First-principles data

Na2LiMnH6 in P-3m1
functional: PBEsol+DMFT
calculated energy band gap: 0.91 eV

1T-Se₂Sn
functional: RPA@r²SCAN
enthalpy of formation: -0.43 eV atom⁻¹
observed: formation enthalpy = -124.7 kJ/mol (298 K)

ZnS in P63mc
functional: GGA-PBEsol
electron effective mass: 0.17 m0
observed: ZnS (phase not stated): electron mass = 0.28 m_e (300 K)

intermetallic HfTaNb₂W₄ in C2/m
functional: RPA@r²SCAN
enthalpy of formation: 0.05 eV atom⁻¹

intermetallic TiRuFeAl in F4̄3m
functional: PET-OMat-S (machine-learned potential)
lowest Γ-point phonon frequency excluding acoustic modes (imaginary reported as negative): 195.8 cm⁻¹

barium zinc gallium germanide BaZnGa₂Ge in F222, ordered F222 structure
functional: optB88-vdW
density of states within about 0.4 eV of the Fermi energy: 0.324 states/eV per atom

Ge₂H₄O₂SSe in Pc, at p = 2 GPa
functional: HSE06+D3
longest H bond length in the first coordination shell: 1.516 Å
volume change: -10.05 %

Zr2Au2C in R-3m
functional: HSE
remark: without LO-TO splitting
highest phonon wavenumber at q = 0 (without LO–TO splitting): 580 cm⁻¹

Bi₂Cl₈Hg₃S₂ in C2/m
functional: r²SCAN+D3(BJ)
atomic volume: 26.6 A^3/atom
observed: volume = 26.40 Å³/atom (293 K, diffraction)

CN₂NbZr₃ in Imm2
functional: MS-B86bl
density of states within about 0.2 eV of the Fermi energy: 0.443 states/eV per atom

C₆H₉TlF₃NO in P2₁/c
functional: rVV10
atomic volume: 9.9 A^3/atom

Mo₂S₄Te₂V in P3m1
functional: DFT-LDA
density of states within about 0.2 eV of the Fermi energy: 0.405 states/eV per atom
spin polarization near the Fermi level: -27.84 %
largest single-site spin moment (m_max): 0.491 Bohr magnetons

bismuth niobium oxide Bi₃NbO₇ in C222₁, biaxially strained by +2.4% in the (010) plane
functional: r²SCAN
calculated lowest direct band-gap energy E_dir: 2.451 eV

SO2 in Aea2, +1.6% uniaxial strain along [100]
functional: rev-vdW-DF2
median photon energy of the optical transitions: 8.475 eV
E_strain: 0.039 meV per atom
uniaxial stress (tension positive): 0.217 GPa

Al7P4Sb3 in R3, -3% biaxial strain in the (11-20) plane
functional: TPSSh
calculated lowest direct band-gap energy E_dir: 1.860 eV

AlGaS₂Se in Cmc2₁, biaxially strained by -1.6% in the (010) plane
functional: rev-vdW-DF2
orientationally averaged effective hole mass (harmonic average): 1.019 m0
E_strain: 5.574 meV per atom
mean in-plane stress σ∥ (positive = tensile): -2.651 GPa

RuNi3Ge2Si2 in Amm2
functional: rMS-RPBEl
density of states within about 0.2 eV of the Fermi energy: 0.192 states/eV per atom

calcium vanadium chromium boride CaVCrB₆ in Imm2
functional: GGA-PBEsol
density of states within about 0.2 eV of the Fermi energy: 0.376 states/eV per atom

O₂Ti(B) in C2/m, applied [001]–[010] shear of +4.5%
functional: PBEsol+DMFT
largest paramagnetic-state d-shell local moment at long times: 0.025 Bohr magnetons
instantaneous d-shell moment (maximum over sites): 1.175 Bohr magnetons

GeSeSnTe in R3m, +2% biaxial strain in (101̄0), no Poisson relaxation
functional: HSE
average distance from each atom to its closest neighbor: 2.828 Å
min. Te–1NN distance: 2.835 Å
longest Te bond length in the first coordination shell: 2.854 Å

intermetallic TiTaNb in P3m1
functional: sX-LDA
density of states within about 0.2 eV of the Fermi energy: 1.151 states/eV per atom
mean Fermi velocity ⟨vF⟩: 3.438 10⁵ m/s

CuFPbSe in P4/nmm
functional: GGA-PBEsol
elastic constant C13: 62.23 GPa
elastic constant C33: 80.12 GPa
elastic constant C44: 21.14 GPa
isotropic Poisson ratio (VRH): 0.366
aggregate compressional wave velocity VP: 3.459 km s⁻¹
shear sound speed (polycrystalline): 1.591 km s⁻¹

CGdGeRu₂ in Cmcm
functional: PET-OMat-S (machine-learned potential)
lowest Γ-point phonon frequency excluding acoustic modes (imaginary reported as negative): 88.89 cm⁻¹

Mo₂S₇TeW₂ in P3m1, [112̄0] axis strained uniaxially by +1.6%
functional: r²SCAN+D3(BJ)
E_strain: 3.011 meV per atom
uniaxial stress (tension positive): 3.268 GPa

beryllium silver vanadium selenide BeAg₂VSe₄ in I4̄
functional: MACE-MPA-0 (machine-learned potential)
lowest Γ-point phonon frequency excluding acoustic modes (imaginary reported as negative): 35.38 cm⁻¹

intermetallic Nb₁₀Sn₇ in P3̄1m
functional: GGA-PBEsol
bulk modulus: 159 GPa

scandium lead vanadium oxide ScPb₂VO₆ in P4/mmm
functional: PET-OMat-S (machine-learned potential)
elastic constant C44: 25.21 GPa
isotropic Poisson ratio (VRH): 0.341
aggregate compressional wave velocity VP: 5.236 km s⁻¹
shear sound speed (polycrystalline): 2.574 km s⁻¹
elastic-constant Debye temperature TD: 365.9 K

palladium germanide Pd₂Ge in P6₃/mmc
functional: SCAN+rVV10
atomic volume: 14.7 A^3/atom

L12 CoPt₃, biaxially strained by +1% in the (110) plane
functional: MEAM (force field)
atomic volume: 14.5 A^3/atom
observed: unstrained CoPt3 (Pm-3m): volume = 14.06 Å³/atom (diffraction)

beryllium lead sulfide BePb₄S₅ in R3̄m
functional: MACE-MPA-0 (machine-learned potential)
remark: without LO-TO splitting
highest phonon wavenumber at q = 0 (without LO–TO splitting): 280 cm⁻¹

hafnium gallium sulfide Hf₄GaS₈ in F4̄3m
functional: MS0
enthalpy of formation: -1.44 eV atom⁻¹

Ru2Co2Cu2AlGa in P4mm
functional: GGA-PBEsol
unit-cell parameter a: 2.920 Å
lattice constant c: 11.34 Å
ρ_calc: 9.338 g/cc
average distance from each atom to its closest neighbor: 2.478 Å